Calculated properties

Q: What does PBE give for orthorhombic GaInPSb (No. 25)?
A: The average volume per atom is 28.1 Å^3/atom.

Task: estimate the PBE+U result for Hg2MnAlO5 (Ima2).
Answer: magnetization M 0.44 μ_B/atom

Q: What does SevenNet-0 (machine-learned potential) give for tetragonal MnAgAl4 (No. 139)?
A: The K_0 is 119 GPa.

Q: What does PBEsol give for hexagonal MgTiInC (No. 187) (lattice parameters set to MgZrInC values)?
A: The theoretical band gap E_g is 0.00 eV.

Q: What does SevenNet-0 (machine-learned potential) give for a nanosheet of VSn3S8 (+3% in-plane biaxial strain)?
A: The strain energy is 14.06 meV per atom and the average in-plane stress (tensile positive) is 1.857 N/m.

Task: estimate the PBE+U result for monoclinic MgCoO2 (No. 11).
Answer: largest single-site spin moment (m_max) 2.730 μ_B

Task: estimate the PBEsol result for In4Al2P3As3 (Cm).
Answer: unit-cell parameter a 18.00 angstrom, b-axis lattice constant 4.136 angstrom, c-axis length 8.238 angstrom, ρ_calc 4.622 g/cm³, mean NN distance 2.492 angstrom and angle between the a and c axes of the conventional cell 103.2 deg

Q: What does PBE+D3(BJ) give for Mo2SSe2Te (Cm) (-1.2% uniaxial strain along [001])?
A: The average volume per atom is 20.0 Å^3/atom.

Task: estimate the r²SCAN result for orthorhombic MgZnSiO4 (No. 74) (-2.4% [010] uniaxial strain).
Answer: theoretical band gap E_g 4.14 eV

Task: estimate the PET-OMAD-S (machine-learned potential) result for orthorhombic InAlPSb (No. 25).
Answer: G_H 25.68 GPa, VRH-averaged elastic modulus E 67.10 GPa, Voigt-Reuss-Hill Poisson ratio ν_VRH 0.307, Vickers hardness (empirical model) 3.877 GPa, longitudinal wave velocity of the polycrystalline aggregate 4.500 km/s and polycrystalline shear wave velocity 2.377 km/s

Task: estimate the PBE result for rhombohedral NaLiTaNbS6 (No. 146).
Answer: formation energy -0.94 eV/atom

Q: What does MACE-MPA-0 (machine-learned potential) give for Ti3W3Ir2 (Pmm2) (+2.4% biaxial strain in the (001) plane)?
A: The average volume per atom is 15.7 Å^3/atom.

Q: What does CHGNet 0.3.0 (machine-learned potential) give for orthorhombic LaCoAl4 (No. 51) (-2.4% [001] uniaxial strain)?
A: The strain energy is 1.138 meV per atom and the σ_uniaxial (tensile > 0) is -0.751 GPa.

Q: What does PBE give for monoclinic Ge2Sc2STe4 (No. 8)?
A: The formation energy is -0.72 eV/atom.

Q: What does SevenNet-l3i5+D3(BJ) (machine-learned potential) give for monoclinic InAl3O6 (No. 8)?
A: The formation energy is -2.66 eV/atom.

In experiments on Cu2ZnSnSe4 (stannite, I-42m) at ambient pressure, the density is 5.67 g/cm³ (298 K). In experiments on Cu2ZnSnSe4 (I-42m) at ambient pressure, a = 5.692 Å (polycrystal, powder X-ray diffraction).
Q: What does PBEsol give for stannite-type Cu2ZnSnSe4 (under 4 GPa)?
A: The unit-cell parameter a is 5.564 angstrom, the c-axis length is 11.13 angstrom, the ρ_calc is 6.044 g/cm³, the mean NN distance is 2.377 angstrom, the smallest first-neighbour distance of zinc is 2.414 angstrom and the largest Zn–ligand distance in the first coordination shell is 2.414 angstrom.

Q: What does LDA give for trigonal WMoSe3Te (No. 156) (-2.25% [11-20] uniaxial strain) (remark: doubtful)?
A: The electron effective mass m* is 0.50 m_e.

Q: What does r²SCAN give for In4As3P (P-43m)?
A: The formation energy is -0.39 eV/atom.

Q: What does LDA give for TiCr3Al2C2 (P3m1)?
A: The electronic density of states near the Fermi level (within about 0.2 eV) is 0.604 states/eV per atom.

Task: estimate the PBE+D3(BJ) result for hexagonal InGaSe2 (No. 187).
Answer: formation energy -0.50 eV/atom

Task: estimate the rev-vdW-DF2 result for trigonal Pt2SSeTe2 (No. 156).
Answer: average volume per atom 21.8 Å^3/atom

Task: estimate the HSE06 result for a sheet of ZrSe2.
Answer: theoretical band gap E_g 1.06 eV

Q: What does HSE06@PBE give for orthorhombic PbCdSe2 (No. 31)?
A: The theoretical band gap E_g is 0.37 eV.

Q: What does PBE give for tetragonal ScAlN2 (No. 123) (-1% isotropic strain within the (110) plane)?
A: The theoretical band gap E_g is 0.68 eV.